DFT results

r²SCAN predicts that Ni2CoAlS4 in Cm has a maximum magnetic moment on an individual atom of 2.18 μ_B and a volume magnetization μ<sub>0M</sub> of 0.00 T.
r²SCAN predicts that LaLuO<sub>3</sub> in P3m1, No. 156 has a volume per atom of 14.6 Å^3/atom.
r2SCAN+rVV10 gives VO(PO<sub>4</sub>) in C2, No. 5 a ρ<sub>calc</sub> of 3.52 g cm⁻³, a formation energy with respect to competing phases of 23 meV/atom and an E<sub>coh</sub> of 5.70 eV per atom.
r2SCAN+rVV10 gives Mg3Cd2O4(OH)2 in P-3m1 an energy barrier for interlayer sliding of 11.68 meV/Å^2 and a sliding barrier ΔE<sub>slide</sub> (larger value if there are two inequivalent gaps) of 11.68 meV/Å^2.
r2SCAN+rVV10 predicts that NaOH in I4<sub>1</sub>md, No. 109 has a compression modulus of 47 GPa.
r2SCAN+U+rVV10 predicts that Mn2Ge3O8 in P4332 has a calculated lowest direct bandgap of 2.71 eV.
r²SCAN predicts that CaGaSn in P6<sub>3</sub>/mmc, No. 194 has a rigidity modulus of 33.5 GPa and a Young's modulus E of 81 GPa.
r²SCAN predicts that Sc2Mn3Fe in Cmcm (remark: the magnetic order is undecided) has a maximum magnetic moment on an individual atom of 3.37 μ_B, a volume magnetization μ<sub>0M</sub> of 0.42 T, an abs((N_↑ − N_↓)/(N_↑ + N_↓)) at E<sub>F</sub> of 1 % and an E(lowest non-FM order) − E(FM) of -130 meV per magnetic atom.
r²SCAN gives LiTiRhAs in F-43m a maximum magnetic moment on an individual atom of 0.76 μ_B, a volume magnetization μ<sub>0M</sub> of 0.20 T, an abs((N_↑ − N_↓)/(N_↑ + N_↓)) at E<sub>F</sub> of 87 % and an E(lowest non-FM order) − E(FM) of 24.8 meV per magnetic atom.
HSE06 gives Li5CuS3 in Pm a calculated energy band gap of 2.76 eV.
GGA-PBE gives HB<sub>2</sub>O<sub>2</sub> in Fdd2, No. 43 an E<sub>form</sub> of -1.48 eV per atom.
r2SCAN+rVV10 predicts that Bi<sub>2</sub>CdS<sub>4</sub> in I-42d, No. 122 has a ρ<sub>calc</sub> of 6.03 g cm⁻³, a formation energy with respect to competing phases of 67 meV/atom and an E<sub>coh</sub> of 3.16 eV per atom.
r²SCAN gives K<sub>2</sub>PtTe in P6<sub>3</sub>/mmc, No. 194 a calculated energy band gap of 0.00 eV.
r2SCAN+U predicts that Fe<sub>5</sub>O<sub>8</sub> in P-1, No. 2 has a net spin moment of 0.31 μB/atom.
optB86b-vdW gives RuBr<sub>2</sub>Cl<sub>6</sub> in P-1, No. 2 an E<sub>form</sub> of -0.45 eV per atom.
In experiments on AgCuS (Pmc21), the volume is 17.58 Å³/atom (13 K, diffraction). GGA-PBEsol gives AgCuS in Pnma, No. 62 a volume per atom of 17.0 Å^3/atom.
GGA-PBE gives HoOs<sub>2</sub>B<sub>2</sub> in Fddd, No. 70 a rigidity modulus of 53 GPa and a Young's modulus E of 146 GPa.
r2SCAN+U gives MnCrIr<sub>2</sub>O<sub>5</sub>F<sub>3</sub> in P2<sub>1</sub>/c, No. 14 a compression modulus of 175 GPa.
r2SCAN+rVV10 predicts that BeHfN2 in P3m1 has a net spin moment of 0.00 μB/atom.
r2SCAN+U gives Co<sub>2</sub>UO<sub>6</sub> in P-31m, No. 162 a rigidity modulus of 95 GPa and a Young's modulus E of 252 GPa.
When KAg2PS4 (I-42m) is measured, the optical gap is 2.92 eV (at an unstated temperature, from a Tauc plot). HSE06 gives KAg2PS4 in I-42m a calculated energy band gap of 2.27 eV.
In the lab, Sc3RuC4 (Immm) shows a volume of 11.51 Å³/atom (293 K, diffraction). r²SCAN gives Sc<sub>3</sub>RuC<sub>4</sub> in Immm, No. 71 a volume per atom of 11.5 Å^3/atom.
r2SCAN+rVV10 predicts that Cs<sub>2</sub>CdPdCl<sub>6</sub> in Fm-3m, No. 225 has a volume per atom of 26.9 Å^3/atom.
Measurements on CsCd4As3 (P4/mmm) find a volume of 27.29 Å³/atom (200 K, diffraction). r²SCAN gives CsCd<sub>4</sub>As<sub>3</sub> in P4/mmm, No. 123 a volume per atom of 28.1 Å^3/atom.